DFT results

C4Cl6Ge2O4Ru (P21/c, #14) (at 3 gigapascals) was studied in r²SCAN+rVV10, where its volume per atom equals 18.2 A^3/atom. Experiment gives C4Cl6Ge2O4Ru (P21/c) at ambient pressure a volume of 22.58 Å³/atom (diffraction).
Sc2NbAs3 (I4/mmm) was studied in r2SCAN, where its theoretical density equals 5.779 g/cm^3, its mean nearest-neighbour distance equals 2.678 Å, its a-axis lattice constant equals 3.803 Å, its lattice parameter c equals 16.20 Å and its avg. NN distance at the Nb site (6 neighbors) equals 2.682 Å.
Within PET-OMat-S (machine-learned potential), Pd3Sc2Y (P4/mmm, #123) (at 10 gigapascals) is found to have a volume per atom of 17.8 A^3/atom.
Within PBEsol, CoTa (Pm-3m, #221) ((001) plane strained biaxially by -3%, remaining dimensions unchanged) (remark: not the ground state) is found to have a mean nearest-neighbour distance of 2.578 Å, a d_min(Ta–first shell) of 2.578 Å and a d_max from Ta to its first coordination shell of 2.578 Å.
Within PET-MAD-S 1.6 (machine-learned potential), SnHg2PbS4 (Pmmm, #47) is found to have a bulk modulus of 62 GPa.
Within RS-DDH, Ga2Al2BaO7 (P63/m, #176) is found to have a computed minimum direct band gap of 7.046 eV.
Within MACE-MPA-0 (machine-learned potential), AlFe4Si3 (P4/mmm, #123) (under biaxial strain of -2.4% in the (100) plane) is found to have a strain-induced change in total energy of 23.04 meV/atom and a mean biaxial stress (tension positive) of -15.96 GPa.
Ag3CuS2 (I41/a) (+1.6% biaxial strain in the (001) plane, other dimensions held) was studied in DD-r²SCANH (remark: doubtful), where its optical extinction coefficient at a wavelength of 589 nm equals 0.096.
Within HSE03, Sn3Ba4Ge9 (Cm, #8) (under uniaxial strain of +1.6% in the [001] direction) is found to have a mean density of states in a window of roughly ±0.4 eV centred on EF of 0.366 states/eV per atom.
Within SevenNet-0 (machine-learned potential), MnRu3 (Pmmn) is found to have a volume per atom of 13.4 A^3/atom.
Within PBEsol, 15R-zinc(II) sulfide is found to have a computed minimum direct band gap of 2.141 eV. Experimentally, ZnS (sphalerite, F-43m) has a band gap of 3.6 eV.
Sc2YLaO6 (P4/mmm, #123) was studied in SCAN (remark: doubtful: it includes the strain energy of another functional's geometry), where its E_f equals -3.59 eV per atom.
Zr3TiO8 (P-43m) (at 2.5 GPa) was studied in PBEsol (remark: doubtful), where its reciprocal of the direction-averaged inverse hole effective mass equals 2.241 m_e.
ZrTaSTe3 (P3m1) (-1.5% biaxial strain in the (0001) plane) was studied in r²SCAN+D3(BJ), where its mean density of states in a window of roughly ±0.2 eV centred on EF equals 0.601 states/eV per atom and its mean biaxial stress (tension positive) equals -1.598 GPa.
Within SCAN, VNbO4 (P21/m) is found to have a magnetic moment per atom of 0.33 Bohr magnetons per atom.
Within r²SCAN+D3(BJ), C17Fe5PdO16 (P-1) is found to have a volume per atom of 14.3 A^3/atom.
Al3NiCoIrZr3 (P-6, #174) (under biaxial strain of +1.2% in the (0001) plane) was studied in PBEsol (remark: doubtful), where its strain-induced change in total energy equals 2.453 meV/atom.
Within r²SCAN+D3(BJ)-ATM, Al2AgS4 (P-42m, #111) (under biaxial strain of +0.5% in the (001) plane) is found to have a mean density of states in a window of roughly ±0.2 eV centred on EF of 0.607 states/eV per atom, a strain-induced change in total energy of 0.376 meV/atom and a mean biaxial stress (tension positive) of 0.452 GPa.
TaCaNO2 (P4/mmm, #123) was studied in SCAN, where its reciprocal of the direction-averaged inverse hole effective mass equals 0.300 m_e.
Within r2SCAN, InCd2LiTe4 (I-42m, #121) is found to have a wavenumber of the lowest-lying optical phonon at the Brillouin zone centre (negative if imaginary) of 41.47 cm-1.
Mg5RhCu (P4/mmm) (on the lattice of Mg5RhAg) was studied in PET-OMAD-S (machine-learned potential), where its bulk modulus equals 48 GPa.
Within DD-r²SCANH, rorisite (CaFCl) (under biaxial strain of +1.2% in the (001) plane) is found to have a computed minimum direct band gap of 9.235 eV.
Pd2Co (C2/m, #12) (spins antiparallel between neighbouring (010) planes) was studied in PBEsol+SOC, where its magnetic moment per atom equals 0.00 Bohr magnetons per atom.
Within r2SCAN, CdMgS2 (P3m1, #156) is found to have an effective mass of electrons of 0.22 m_e.
Within MACE-MPA-0 (machine-learned potential), NiRu2Hf3 (I4/mmm, #139) (I4/mmm atomic arrangement with 56% mixed pairs) is found to have a total-energy difference E − E(ordered P4/mmm) of 11.93 meV/atom.
CSi4 (Imm2, #44) (under biaxial strain of +3% in the (001) plane) was studied in r2SCAN, where its d_max from C to its first coordination shell equals 2.068 Å and its strain perpendicular to the (001) plane equals -2.125 %.
SnGa2Pt2 (P-3m1, #164) was studied in HSE06, where its volume per atom equals 18.1 A^3/atom.
Within PBEsol, Mg3AgFe2 (P4/mmm, #123) is found to have a volume per atom of 15.6 A^3/atom.
Within r2SCAN, TiSr2O3F2 (P4/nmm, #129) is found to have an effective mass of electrons of 0.90 m_e.
Within PET-OMat-S (machine-learned potential), GaPt5As (P4/mmm, #123) (sheared by +1.5% between the [100] and [001] axes) is found to have a strain-induced change in total energy of 0.738 meV/atom and a stress in shear of 0.963 GPa.
ZrHf3O8 (R-3m, #166) (at 15 gigapascals) was studied in r2SCAN, where its a-axis lattice constant equals 3.511 Å, its lattice parameter c equals 34.40 Å, its theoretical density equals 10.24 g/cm^3, its mean nearest-neighbour distance equals 2.143 Å, its d_min(Hf–first shell) equals 2.139 Å and its d_max from Hf to its first coordination shell equals 2.148 Å.
FeTiO3 (R-3c, #167) was studied in SOGGA (remark: not the ground state), where its mean density of states in a window of roughly ±0.2 eV centred on EF equals 0.503 states/eV per atom, its degree of spin polarisation around EF equals -85.24 % and its maximum spin magnetic moment on a single atom equals 3.535 μB. In the lab, FeTiO3 (R-3) shows an ordered moment of 4 μB (for Fe, approximate, neutron diffraction).